SevenNet-0 (machine-learned potential) predicts that PbTiSr2O6 in P4/mmm, no. 123 (remark: without LO-TO splitting) has a highest phonon wavenumber at q = 0 (without LO–TO splitting) of 723 cm-1.
PET-OMAD-S (machine-learned potential) predicts that PbGe9 in C2, no. 5 (remark: without LO-TO splitting) has a highest phonon wavenumber at q = 0 (without LO–TO splitting) of 182 cm-1.
WC predicts that CuAu-ordered InCuSe2 ((001) plane strained biaxially by +1%) (remark: without LO-TO splitting) has a highest phonon wavenumber at q = 0 (without LO–TO splitting) of 204 cm-1. Measurements on unstrained InCuSe2 (I-42d) find a highest zone-centre phonon of 212 cm⁻¹ (unpolarised far-infrared reflectivity).
rigid-ion Morse (force field) gives TiAl2SrO6 in R32, no. 155 (remark: without LO-TO splitting) a highest phonon wavenumber at q = 0 (without LO–TO splitting) of 868 cm-1.
PET-OMat-S (machine-learned potential) predicts that NiRhRu2 in P3m1, no. 156 (remark: without LO-TO splitting) has a highest phonon wavenumber at q = 0 (without LO–TO splitting) of 272 cm-1.
PET-OMAD-S (machine-learned potential) gives TeSeO6 in P6/mmm, no. 191 (remark: without LO-TO splitting) a highest phonon wavenumber at q = 0 (without LO–TO splitting) of 888 cm-1.
PBEsol predicts that Al3GaN4 in Pm, no. 6 (under biaxial strain of +2.25% in the (001) plane, other dimensions fixed) (remark: without LO-TO splitting) has a highest phonon wavenumber at q = 0 (without LO–TO splitting) of 691 cm-1.
PBE+D3(BJ) gives ZnGeN2 in R3m, no. 160 (remark: without LO-TO splitting) a highest phonon wavenumber at q = 0 (without LO–TO splitting) of 760 cm-1. Experiment gives ZnGeN2 (Pna21) a highest zone-centre phonon of 785.9 cm⁻¹ (single crystal, polarized micro-Raman).
SevenNet-0+D3(BJ) (machine-learned potential) predicts that SnTiS4 in P-3m1, no. 164 (remark: without LO-TO splitting) has a highest phonon wavenumber at q = 0 (without LO–TO splitting) of 337 cm-1.
PBE gives Ni3Sb in Pm-3m, no. 221 (remark: without LO-TO splitting) a highest phonon wavenumber at q = 0 (without LO–TO splitting) of 237 cm-1.
PBEsol gives Ca3Ag3PBi2 in P-6, no. 174 (remark: without LO-TO splitting) a highest phonon wavenumber at q = 0 (without LO–TO splitting) of 242 cm-1.
PW91 predicts that AuLi3 in Fm-3m, no. 225 (remark: without LO-TO splitting) has a highest phonon wavenumber at q = 0 (without LO–TO splitting) of 362 cm-1.
PBE predicts that alpha-NaMnO2 in C2/m (remark: not the ground state; without LO-TO splitting) has a highest phonon wavenumber at q = 0 (without LO–TO splitting) of 588 cm-1.
GFN1-xTB (tight binding) predicts that PbSi7 in Amm2, no. 38 (remark: without LO-TO splitting) has a highest phonon wavenumber at q = 0 (without LO–TO splitting) of 441 cm-1.
PET-OMat-S (machine-learned potential) gives ZrSiC2 in R3m, no. 160 (remark: without LO-TO splitting) a highest phonon wavenumber at q = 0 (without LO–TO splitting) of 749 cm-1.
r2SCAN gives GaB4P4As in R3m, no. 160 (remark: without LO-TO splitting) a highest phonon wavenumber at q = 0 (without LO–TO splitting) of 776 cm-1.
PBE gives Mg4STe3 in P-4m2, no. 115 (remark: without LO-TO splitting) a highest phonon wavenumber at q = 0 (without LO–TO splitting) of 306 cm-1.
PET-OMAD-S (machine-learned potential) predicts that Ba2ZnTeO6 in Fm-3m (+2% biaxial strain in the (001) plane, other dimensions held) (remark: without LO-TO splitting) has a highest phonon wavenumber at q = 0 (without LO–TO splitting) of 630 cm-1.
CHGNet 0.3.0 (machine-learned potential) gives Zn5MgSe3Te3 in P3m1, no. 156 (shear strain of +1.12% between the [11-20] and [0001] directions) (remark: without LO-TO splitting) a highest phonon wavenumber at q = 0 (without LO–TO splitting) of 249 cm-1.
PBE gives HfZrSi2S8 in I-4m2 (remark: without LO-TO splitting) a highest phonon wavenumber at q = 0 (without LO–TO splitting) of 568 cm-1.
PBE predicts that B8 AlP (remark: without LO-TO splitting) has a highest phonon wavenumber at q = 0 (without LO–TO splitting) of 431 cm-1.
SevenNet-l3i5 (machine-learned potential) predicts that ZrHfBa2Se6 in P-3m1, no. 164 (remark: without LO-TO splitting) has a highest phonon wavenumber at q = 0 (without LO–TO splitting) of 234 cm-1.
PBE predicts that MgAgP in Pnma (remark: without LO-TO splitting) has a highest phonon wavenumber at q = 0 (without LO–TO splitting) of 302 cm-1.
PBEsol predicts that a sheet of SnZrS4 (uniaxially strained in-plane by +3%, normal to a shortest lattice vector) (remark: without LO-TO splitting) has a highest phonon wavenumber at q = 0 (without LO–TO splitting) of 340 cm-1.